First-principles data

| Compound | Space group | Case | Functional | Remark | Result | experiment |
|---|---|---|---|---|---|---|
| (11-20) rhombohedral Y2ClF surface | R3m | 3.7 Å slab | GGA-PBE | - | N(E) within ~0.2 eV of E_F 1.025 states/eV per atom | - |
| (100) tetragonal In3P2As surface | I-4m2 | 4.3 Å slab | HSE03 | - | calculated energy band gap 2.2 eV | - |
| orthorhombic Ge5C | Imm2 | - | GGA-PBE | - | V/N 19 A^3/atom | - |
| monoclinic copper germanium sulfide | - | - | DFT-LDA | doubtful: it includes the strain energy of another functional's geometry | E_f -0.4 eV per atom | formation enthalpy = -213.7 kJ/mol (298 K, EMF with Cu4RbCl3I2 solid electrolyte) |
| orthorhombic ZnCd2SeTe2 | Imm2 | - | GGA-PBEsol | - | a-axis lattice constant 4.370 Å; length of lattice vector b 4.402 Å; cell parameter along the c axis 18.72 Å | - |
| monoclinic RhRu | C2 | - | PET-OMAD-S (machine-learned potential) | - | V/N 13 A^3/atom | - |
| tetragonal ordered Sn0.5Si0.5O2 | I41/amd | - | GGA-PBE | - | calculated E_g (direct) 1.962 eV | - |
| orthorhombic silver(II) fluoride | - | ultrathin sheet, layer count 2 | r2SCAN+D3(BJ) | - | work function 7.1 eV | - |
| (100) monoclinic CoAsP surface | P21 | 5.2 Å slab | GGA-PBEsol | - | work function 4.8 eV | - |
| rhombohedral Sn2Pt2FeMo | R3m | Pb_Pt defect (next to 3 Fe, 1 Mo and 4 Sn), substituted fraction x = 1/8 | GGA-PBE | - | a-axis lattice constant 4.418 Å; cell parameter along the c axis 22.18 Å; ⟨d_NN⟩ (dopant site, 8-fold coordination) 2.997 Å; relative variation of the volume per atom 4.619 % | - |
| 4H-tin disulfide | - | ultrathin sheet, 1 ML | HSE06@PBE | - | ionization potential (IP) 7.3 eV | SnS2 (P-3m1): ionisation energy = 6.44 eV (single crystal, 300 K, slight surface contamination, possible band bending, XPS) |
| tetragonal MoW2GeSi5 | I4mm | V_Si^{0} defect (site 2 of 5), 36-site supercell, all Δμ = 0 relative to the elemental phases | r²SCAN | doubtful: it includes the strain energy of another functional's geometry | formation enthalpy 1.9 eV | - |
| tetragonal SnHfO4 | I41/amd | - | r²SCAN | - | V/N 13 A^3/atom | - |
| monoclinic GaInO3 | Cm | V_In^{0} defect (6-fold site), supercell size: 30 atoms | GGA-PBEsol | - | average outward relaxation of the first-neighbor shell around the defect 0.210 Å; largest atomic shift in the host crystal 0.750 Å | - |
| (001) monoclinic TiGe2O6 surface | C2 | 11.6 Å slab | r²SCAN | doubtful: it includes the strain energy of another functional's geometry | surface formation energy 0.8 J m⁻² | - |
| CsCl-type RuSc | - | - | GGA-PBEsol | - | N(E) within ~0.4 eV of E_F 0.841 states/eV per atom; Hill-averaged shear modulus G_H 57.66 GPa; Hill Young's modulus E_H 154.0 GPa; C11 261.5 GPa; C12 103.7 GPa; C44 46.64 GPa | Young's modulus = 155 GPa (B2) |
| orthorhombic NaTaO3 (sodium tantalate) | Cmcm | (100) facet, 14.4 Å slab | CHGNet 0.3.0 (machine-learned potential) | - | surface formation energy 0.3 J m⁻² | - |
| (10-10) wurtzite boron nitride surface | - | 8.8 Å slab | PET-OMat-S (machine-learned potential) | - | surface formation energy 2.1 J m⁻² | - |
| cubic Co3FeTi4 | Im-3m | - | GGA-PBE | - | N(E) within ~0.4 eV of E_F 0.816 states/eV per atom; spin polarization near the Fermi level 37.46 %; highest spin magnetic moment among all atomic sites 0.936 μ_B; mixing enthalpy with respect to Pm-3m TiFe and Pm-3m TiCo 1.954 meV per atom | - |
| tetragonal ordered YSc0.5In0.5N2 | P4mm | C_N defect (next to 4 In, 1 Sc and 1 Y), substituted fraction x = 1/16 | HSE03 | doubtful | net spin magnetic moment per cell 0.250 μ_B; highest spin magnetic moment among all atomic sites 0.099 μ_B | - |
| Ga5N2As3 | Cm | neutral As vacancy (site 1 of 2), 30-atom cell | r²SCAN | - | average outward relaxation of the first-neighbor shell around the defect -0.326 Å; largest atomic shift in the host crystal 0.580 Å | - |
| (100) o-hafnium oxide surface | Pca21 | 5.2 Å slab | GGA-PBE | doubtful: it includes the strain energy of another functional's geometry | surface formation energy 1.1 J m⁻² | - |
| (11-20) rhombohedral ordered In0.4Ga0.6As surface | R3m | 8.2 Å slab | GGA-PBEsol | - | E_vac − E_CBM 4.0 eV | - |
| (001) tetragonal CuMgAs surface | P4/nmm | 12.5 Å slab | GGA-PBEsol | - | mean nearest-neighbour (NN) spacing 2.598 Å; distance between the top and bottom atomic planes of the slab 9.996 Å; minimum nearest-neighbour distance 2.517 Å | - |